Calculated properties

3R-TaSe₂ was studied in rVV10, where its theoretical electronic band gap equals 0.00 eV. Measurements on it find a band gap of 0 eV (a metal, no gap).
MgZrZn in P4/nmm ((001)-plane biaxial strain: +3.6%, cell clamped out of plane) was studied in LDA, where its mean density of states in a window of roughly ±0.2 eV centred on EF equals 0.703 states/eV per atom, its total energy per atom referenced to zero strain equals 24.44 meV per atom and its direction-averaged in-plane stress σip (positive for tension) equals 4.825 GPa.
CaWO4 in P2/c was studied in PET-OMat-S (machine-learned potential), where its average volume per atom equals 13.5 Å³/atom. As measured, CaWO4 (I41/a) has a volume of 13.04 Å³/atom (298 K, diffraction).
Within HSE06, beta-ZnMoO₄ ((100) plane strained biaxially by -1.5%) (remark: without LO-TO splitting) is found to have a maximum zone-center phonon frequency (no LO-TO splitting) of 921 1/cm. When unstrained ZnMoO4 (P2/c) is measured, the highest zone-centre phonon is 878 cm⁻¹ (powder, FT-Raman).
LiAuH₂ in R3̄m was studied in PET-MAD-S 1.6 (machine-learned potential), where its average volume per atom equals 10.6 Å³/atom.
Ga₆P₂As₃Sb in P4̄m2 was studied in PBEsol, where its lowest Γ-point phonon frequency excluding acoustic modes (imaginary reported as negative) equals 45.73 1/cm.
Within PET-OMat-S (machine-learned potential), SnPt3Ge2 in P6/mmm (remark: doubtful: it relaxed to a cell whose proportions differ from the given one's by over 8%) is found to have a K0 of 137 GPa.
Within r2SCAN, NbVRh₄Sn₂ in Cmmm (remark: not the ground state) is found to have an average volume per atom of 15.7 Å³/atom.
Ba₂Al₃Si in P6̄m2 (keeping the Ba₂Ga₃Si lattice) was studied in optPBE-vdW, where its mean density of states in a window of roughly ±0.2 eV centred on EF equals 0.722 states/eV per atom.
Ti₂Cu₅Pd in I4/mmm was studied in HSE06 (remark: doubtful), where its average volume per atom equals 13.9 Å³/atom.
ordered Mg₀.₅Cd₀.₂₅Zn₀.₂₅Se in Cm was studied in DD-r²SCANH, where its theoretical electronic band gap equals 3.25 eV.
AgCN in P6mm was studied in rev-vdW-DF2, where its lowest Γ-point phonon frequency excluding acoustic modes (imaginary reported as negative) equals 161.0 1/cm.